Simulation summary

Cd3BeS4 (I-42m) by r²SCAN+rVV10 -> atomic volume 22 Å³/atom
Nb₃Te₂ (I4/mmm) by r²SCAN+rVV10 -> atomic volume 23 Å³/atom
Ti₃GaN (Cmcm) by DFT (r2SCAN) -> atomic volume 14 Å³/atom
Ti5MoN6 (P-3m1) by DFT (r2SCAN) -> atomic volume 10 Å³/atom
Fe2BiO (I41/amd) by DFT (r2SCAN) -> atomic volume 18 Å³/atom
HfWO₄ (P2/c) by DFT (r2SCAN) -> atomic volume 12 Å³/atom
YZr₄N₄ (C2/m) by DFT (r2SCAN) -> atomic volume 14 Å³/atom
Hf3Pt4Sb4 (I-42m) by DFT (r2SCAN) -> atomic volume 23 Å³/atom
Eu3GeO (Imma) by DFT (r2SCAN) -> atomic volume 24 Å³/atom
pyrochlore Dy₂Mo₂O₇ by DFT (r2SCAN) -> atomic volume 12 Å³/atom
LiNb₆Cl₁₉ (Pmma) by r²SCAN+rVV10 -> atomic volume 23 Å³/atom; vs observed: volume 23.55 Å³/atom (diffraction)
ordered CuTe₀.₇₅S₀.₂₅ (Pmn2₁) by r²SCAN+rVV10 -> atomic volume 22 Å³/atom
Na7O2Cl3 (I4/mmm) by DFT (r2SCAN) -> atomic volume 19 Å³/atom
SrCu₃Mn₄O₁₂ (Im3̄) by r²SCAN+U -> atomic volume 10 Å³/atom
rubidium thulium double tungstate (C2/c) by hybrid DFT (HSE06) -> atomic volume 13 Å³/atom
Fe3Co4Si (P4/mmm) by DFT (r2SCAN) -> atomic volume 11 Å³/atom
Sc₄P₃Te (R3̄m) by DFT (r2SCAN) -> atomic volume 20 Å³/atom
Ti₂Ag (I4/mmm) by DFT (r2SCAN) -> atomic volume 17 Å³/atom
Li3FeSiO5 (Pna21) by r²SCAN+U -> atomic volume 10 Å³/atom
TbCoSn2 (P21/m) by DFT (r2SCAN) -> atomic volume 22 Å³/atom
chalcopyrite copper gallium sulfide (I4̄2d) by hybrid DFT (HSE06) -> atomic volume 19 Å³/atom; vs observed: volume 18.72 Å³/atom (diffraction)
molybdenum monocarbide (F4̄3m) by DFT (r2SCAN) -> atomic volume 13 Å³/atom
BeSnSb₂ (I4̄2d) by r²SCAN+rVV10 -> atomic volume 28 Å³/atom
La₃SnO₆ (R3̄) by hybrid DFT (HSE06) -> atomic volume 17 Å³/atom
La₂Co₂Rh₃B₄ (Fmmm) by DFT (r2SCAN) -> atomic volume 13 Å³/atom
YRh₂ (Fd3̄m) by DFT (r2SCAN) -> atomic volume 18 Å³/atom; vs observed: volume 17.49 Å³/atom (diffraction)
Li₃RhAl₄ (I4/mmm) by DFT (r2SCAN) -> atomic volume 14 Å³/atom
NiAs-type manganese selenide by DFT (r2SCAN) -> atomic volume 20 Å³/atom; vs observed: MnSe (P63mc): volume 24.70 Å³/atom (diffraction)
sphalerite (zinc sulphide) by r²SCANh -> atomic volume 20 Å³/atom; vs observed: volume 19.84 Å³/atom (diffraction)
Ca2Ir2Ge (Immm) by DFT (r2SCAN) -> atomic volume 20 Å³/atom
Ra₂NF (R3̄m) by DFT (r2SCAN) -> atomic volume 25 Å³/atom
SrNiTeO6 (P312) by hybrid DFT (HSE06) -> atomic volume 13 Å³/atom